Calculated properties

Mg5Zn (P-6m2) | DFT (r2SCAN) | V/N: 21.1 Å^3/atom
Co4Ni4AsP3 (I4mm), at 5 GPa | DFT (r2SCAN) | volumetric change: -2.294 %
LaYSe3 (Fdd2) | DSH | calculated bandgap energy: 2.93 eV
Li2GaBS4 (I-4) | DFT (r2SCAN) | calculated bandgap energy: 3.45 eV
YAuNi (Imma) | LDA (VWN) | N(E) within ~0.2 eV of EF: 0.626 states/eV per atom
MgTaIr2 (P4/mmm) | mBEEF | calculated bandgap energy: 0.00 eV
KNaAg2C4N4 (P2/m), at 2 GPa | hybrid DFT (HSE06) | calculated smallest valence-to-conduction band gap at the same k-point: 4.317 eV
zinc-blende MgSe (F-43m), +2.4% biaxial strain in the (111) plane | TM | strain energy Es: 7.882 meV/atom | mean in-plane stress σ∥ (positive = tensile): 2.010 GPa
1:2 ordered perovskite Ba3CaTa2O9 | rVV10 | V/N: 15.1 Å^3/atom
La2OCl (R-3m) | hybrid DFT (HSE06) | bulk modulus K: 68 GPa
CdGeP2 chalcopyrite, -0.5% uniaxial strain along [001] | DFT (PBEsol) | calculated smallest valence-to-conduction band gap at the same k-point: 0.815 eV [expt.: unstrained CdGeP2 (I-42d): band gap 1.8 eV]
Pt2Cu2AsPS4 (Cm), at 8 GPa | DFT (r2SCAN) | lowest zone-center optical phonon frequency (negative if imaginary): 84.61 cm^-1